Simulation summary

ZrSi<sub>4</sub>Ge<sub>5</sub> in Imm2, no. 44 by PBE -> density of states within about 0.2 eV of the Fermi level 0.249 states/eV per atom
Sc<sub>6</sub>MgCdC<sub>2</sub> in Fm-3m, no. 225, (001) in-plane biaxial strain of +3% by PBEsol -> volume 19.4 Å³ per atom
delta-titanium dihydride by PBE -> volume 7.2 Å³ per atom [observed: volume = 7.25 Å³/atom (diffraction)]
beta-quartz silicon dioxide, at 4 GPa by PBEsol -> density 2.475 g/cm³, mean distance to the nearest neighbour 1.606 Å, shortest distance from Si to another atom 1.606 Å [observed: SiO2 (high quartz (hexagonal, called α in source), P6222) at ambient pressure: density = 2.533 g/cm³ (high-temperature form)]
TiPtSSe3 in P3m1 by r²SCAN+D3(BJ) -> density 6.660 g/cm³, mean distance to the nearest neighbour 2.490 Å, lattice constant a 3.605 Å, lattice constant c 11.34 Å, mean distance from the Ti site to its 6 nearest neighbours 2.515 Å
Pb2ZrHfO6 in P4/mmm, on the lattice of Pb2ZrTiO6 by MACE-MPA-0 (machine-learned potential) -> elastic constant C44 66.87 GPa, Poisson's ratio (Hill average) 0.315, longitudinal speed of sound in a polycrystal 5.967 km/s, transverse speed of sound in a polycrystal 3.100 km/s, elastic Debye temperature 431.7 K
Sr<sub>2</sub>ZrSnO<sub>6</sub> in I4/m, no. 87, uniaxially strained by -1.6% along [001] by HSE06@PBE -> calculated band gap 6.15 eV
ScCu<sub>2</sub>GaO<sub>4</sub> in P-3m1, no. 164 by PBEsol -> volume 11.8 Å³ per atom
Sr<sub>2</sub>HfTiO<sub>6</sub> in P4/mcc, no. 124 by PBEsol -> volume 12.6 Å³ per atom
zinc-blende gallium(III) nitride in F-43m, no. 216 by r²SCAN -> volume 11.4 Å³ per atom [observed: GaN (P63mc): volume = 11.52 Å³/atom (diffraction)]
ordered Mg<sub>0.2</sub>Zn<sub>0.8</sub>O in P3m1, no. 156, (0001) in-plane biaxial strain of -1% by MACE-MPA-0 (machine-learned potential) -> volume 12.2 Å³ per atom
aluminum oxide chloride (AlOCl) in Pmmn, no. 59, uniaxially strained by +2% along [100] by MACE-MPA-0+D3(BJ) (machine-learned potential) (remark: without LO-TO splitting) -> highest zone-center phonon frequency 782 cm⁻¹